First-principles data

We ran PBEsol on a neutral Zn interstitial in YCo2Zn [R3m] (32-atom cell) and found that its N(E) within ~0.4 eV of EF is 0.966 states/eV per atom, its DOS spin polarization near EF is -25.86 %, its net μ_spin per cell is 15.36 μB and its maximum site-projected spin moment is 1.294 μB.

When rhombohedral Pd2Se3(0001) [R-3c, no. 167] (d_slab = 5.5 Å) is calculated with LDA, the N(E) within ~0.4 eV of EF is 0.928 states/eV per atom.

We ran r2SCAN on a neutral Ag vacancy (V(Ag)) (5-fold site) in tetragonal Ba2AuAg3Sn4 [P-4m2, no. 115] (30-atom simulation cell) and found that its N(E) within ~0.4 eV of EF is 0.476 states/eV per atom.

When a Ni dopant on an Ir site (Ni(Ir)) in tetragonal LaTa2Ir2 [I4/mmm, no. 139] (25% Ni substitution) is calculated with BLYP, the N(E) within ~0.4 eV of EF is 0.799 states/eV per atom.

As measured, MgV2O4 (tetragonally distorted spinel, I-4m2) has an ordered moment of 0.47 μB (for V, neutron diffraction). When MgV2O4 [Imma] is calculated with AM05, the N(E) within ~0.4 eV of EF is 0.480 states/eV per atom, the DOS spin polarization near EF is 84.74 % and the maximum site-projected spin moment is 2.021 μB.

When a Ti dopant on a Cr site (Ti(Cr)) (site 2 of 2) in rhombohedral Cr2AlC (chromium aluminum carbide) [R3m, no. 160] (1 out of 14) is calculated with r2SCAN+rVV10, the N(E) within ~0.4 eV of EF is 0.759 states/eV per atom.

We ran PBEsol on a Na dopant on a Zr site (Na(Zr)) in tetragonal Zr2Fe2In [P4/mbm, no. 127] (1 out of 12) and found that its N(E) within ~0.4 eV of EF is 0.950 states/eV per atom, its DOS spin polarization near EF is -21.30 %, its net μ_spin per cell is 16.16 μB and its maximum site-projected spin moment is 1.799 μB.

When a La dopant on a Sc site (La(Sc)) in rhombohedral Sc2IrNi3 [R-3m, no. 166] (1 out of 8) is calculated with r2SCAN, the N(E) within ~0.4 eV of EF is 0.799 states/eV per atom.